{"formula": "AlAsGa2P2", "sg": "I-4m2", "xc": "DFT-LDA", "cell volume per atom [Å³/atom]": 20.6}
{"formula": "WC-type MoN", "sg": "P-6m2", "xc": "DFT (PBEsol)", "cell volume per atom [Å³/atom]": 9.9, "expt.": "MoN (P63mc): volume = 10.01 Å³/atom (diffraction)"}
{"formula": "O3-lithium cobaltate", "case": "-2% biaxial strain in the (10-10) plane", "xc": "WC", "cell volume per atom [Å³/atom]": 7.7, "expt.": "unstrained LiCoO2 (R-3m): volume = 8.06 Å³/atom (diffraction)"}
{"formula": "Al2InP3", "sg": "I-4m2", "xc": "DFT (PBEsol)", "cell volume per atom [Å³/atom]": 22.0}
{"formula": "NaCl-type lanthanum arsenide", "xc": "DFT-LDA", "cell volume per atom [Å³/atom]": 27.9, "expt.": "volume = 28.72 Å³/atom (diffraction)"}
{"formula": "beta-lithium antimonide", "case": "-1.6% uniaxial strain along [110]", "xc": "MACE-MPA-0 (machine-learned potential)", "cell volume per atom [Å³/atom]": 17.5, "expt.": "unstrained Li3Sb (Fm-3m): volume = 17.75 Å³/atom (diffraction)"}
{"formula": "zinc-blende aluminium phosphide", "case": "-1% uniaxial strain along [111]", "xc": "PET-OMAD-S (machine-learned potential)", "cell volume per atom [Å³/atom]": 20.4}
{"formula": "AlInP2", "sg": "P3m1", "xc": "DFT (PBEsol)", "cell volume per atom [Å³/atom]": 22.8}
{"formula": "rock-salt PbSe", "sg": "Fm-3m", "case": "+3% uniaxial strain along [001]", "xc": "WC", "cell volume per atom [Å³/atom]": 29.6, "expt.": "unstrained PbSe (Fm-3m): volume = 28.67 Å³/atom (298 K, diffraction)"}
{"formula": "sodium titanium disulfide", "sg": "R-3m", "xc": "DFT (PBE)", "cell volume per atom [Å³/atom]": 18.3, "expt.": "volume = 17.87 Å³/atom (diffraction)"}
{"formula": "CdHgS2", "sg": "P-4m2", "xc": "DFT (PBEsol)", "cell volume per atom [Å³/atom]": 25.2}
{"formula": "B2 CuPd", "sg": "Pm-3m", "xc": "DFT (PBEsol)", "cell volume per atom [Å³/atom]": 13.0, "expt.": "volume = 13.34 Å³/atom (diffraction)"}
{"formula": "Al", "sg": "Fm-3m", "xc": "CHGNet 0.3.0 (machine-learned potential)", "cell volume per atom [Å³/atom]": 16.5, "expt.": "volume = 16.60 Å³/atom (diffraction)"}
{"formula": "Si3Sn", "sg": "P3m1", "xc": "DFT (PBEsol)", "cell volume per atom [Å³/atom]": 23.3}
{"formula": "AlB2-type yttrium diboride", "case": "at 3 GPa", "xc": "DFT (r2SCAN)", "cell volume per atom [Å³/atom]": 11.9, "expt.": "YB2 (P6/mmm) at ambient pressure: volume = 12.12 Å³/atom (diffraction)"}
{"formula": "BeZnSeTe", "sg": "P3m1", "case": "-0.5% biaxial strain in the (0001) plane", "xc": "optB86b-vdW+U", "cell volume per atom [Å³/atom]": 22.4}